MnLiSbO (Pmma) by DFT (PBEsol) -> formation enthalpy -1.04 eV per atom
Hg2Zn5S5Se2 (R3m), +1.6% biaxial strain in the (0001) plane by hybrid DFT (HSE06) -> atomic volume 23.0 Å³/atom
Au2AgSn4 (R-3m) by PET-OMAD-S (machine-learned potential) -> second-order elastic constant C44 15.22 GPa, VRH Poisson's ratio 0.407, polycrystalline longitudinal sound velocity 3.051 km/s, aggregate shear-wave velocity V_S 1.207 km/s, Debye temperature from elastic constants 142.3 K
Ag3PS4 (I-42m) by DFT (r2SCAN) -> atomic volume 21.6 Å³/atom [measured: Ag3PS4 (Pmn21): volume = 21.32 Å³/atom (diffraction)]
Ag2Ni2CoRh (Cm) by MACE-MPA-0 (machine-learned potential) -> formation enthalpy 0.21 eV per atom
Ta2SrP2O11 (Cm) by hybrid DFT (HSE06) -> calculated band gap E_g 4.51 eV
IrSbTe (P2_1/c) by TM -> N(E) within ~0.4 eV of E_F 0.077 states/eV per atom
Fe3Co3Ni4 (P3m1) by EAM (force field) -> atomic volume 11.2 Å³/atom